Calculated properties

monoclinic MgZn2O3 (#8)
functional: HSE06@PBE
calculated Eg: 3.2 eV
experiment: MgZn2O3 (alloy, P63mc): band gap = 3.99 eV (film, optical transmission)

rutile (titanium dioxide), -2% isotropic strain within the (001) plane
functional: HSEsol
calculated Eg: 3.3 eV
experiment: unstrained TiO2 (rutile, P42/mnm): band gap = 3.06 eV (298 K)

orthorhombic In3NSb2 (#71)
functional: rev-vdW-DF2
calculated Eg: 0.0 eV

KLaHf2O6 (I-42m)
functional: r²SCAN
calculated Eg: 4.6 eV

ZrHfGe2Si2 (C2), on the lattice of ZrTiGe2Si2
functional: optB88-vdW
calculated Eg: 0.0 eV

rhombohedral Hg2TeS (#166), in the In2TeS lattice
functional: GGA-PBE
calculated Eg: 0.0 eV

WMo2ReTe8, isolated sheet
functional: optB86b-vdW
calculated Eg: 0.0 eV

orthorhombic TaMo2ReS8 (#25), +2% (010) biaxial strain, out-of-plane dimension fixed
functional: HSE06@PBE
calculated Eg: 1.0 eV

AlBNAs (P-6m2)
functional: SCAN
calculated Eg: 0.8 eV

monoclinic Y2ZnZrO6 (#14)
functional: HSE06@PBE
calculated Eg: 5.0 eV

tetragonal Mg3ZnO4 (#123)
functional: r2SCAN+rVV10
calculated Eg: 3.4 eV

Ga6Te3Se2S, isolated sheet, +3% uniaxial strain along the shortest lattice vector
functional: GGA-PBE
calculated Eg: 1.0 eV

trigonal LaYIn2O6 (#156), at a pressure of 9 GPa
functional: GW (G0W0 from PBE)
calculated Eg: 2.8 eV

trigonal Sc2S2Se (#164)
functional: PBE+D3(BJ)
calculated Eg: 1.1 eV

monoclinic InVP2I2 (#6)
functional: LDA
remark: doubtful: the gap is so narrow that the bands may be crossed or inverted
calculated Eg: 0.0 eV

orthorhombic CsInOS (#25)
functional: HSE06@PBE
calculated Eg: 1.2 eV

tetragonal HfMoS5 (#107)
functional: LAK
calculated Eg: 0.0 eV

PbO (lead(II) oxide), isolated sheet
functional: HSE
calculated Eg: 3.5 eV

T2-phase sodium niobate, -1% isotropic strain within the (110) plane
functional: GGA-PBEsol
calculated Eg: 1.5 eV
experiment: unstrained NaNbO3 (Pbcm): band gap = 3.48 eV

cubic Hf4Ni7Ge6 (#229), +4.5% (001) biaxial strain, out-of-plane dimension fixed
functional: r²SCAN
calculated Eg: 0.0 eV

InGaS2 (P-6m2), +2.25% biaxial strain in the (0001) plane
functional: HSE06@PBE
calculated Eg: 1.3 eV

BAsO4 (I-4), on the lattice of BPO4
functional: GW (G0W0 from PBE)
calculated Eg: 7.2 eV

hexagonal BN (boron nitride) (#187), -3% isotropic strain within the (0001) plane
functional: rev-vdW-DF2
calculated Eg: 4.5 eV
experiment: unstrained BN (P-6m2): optical gap = 6.04 eV (deep-UV cryogenic micro-photoluminescence of the exciton)

WS2 (tungsten disulfide), isolated sheet, uniaxial strain of +1% parallel to the shortest primitive vector, no Poisson relaxation
functional: HSE
calculated Eg: 2.2 eV

rhombohedral GeSi2N4 (#160), under uniaxial strain of +1.2% in the [1-100] direction
functional: GGA-PBE
calculated Eg: 2.4 eV

tetragonal HfS2 (hafnium disulfide) (#137)
functional: WC
calculated Eg: 0.6 eV
experiment: HfS2 (P-3m1): band gap = 1.96 eV

orthorhombic Pb8SSe7 (#38)
functional: HSE06@PBE
calculated Eg: 0.7 eV

B2NSb (R3m)
functional: RPBE
calculated Eg: 0.0 eV

InP (indium phosphide)
functional: GGA-PBEsol
calculated Eg: 0.3 eV
experiment: band gap = 1.3 eV (sphalerite)

rhombohedral ScSbSe3 (#160), at a pressure of 8 GPa
functional: GGA-PBEsol
calculated Eg: 0.3 eV

trigonal Sn2S3Se (#156)
functional: LDA
calculated Eg: 0.7 eV

beta-germanium nitride
functional: PBE0@PBE
calculated Eg: 4.0 eV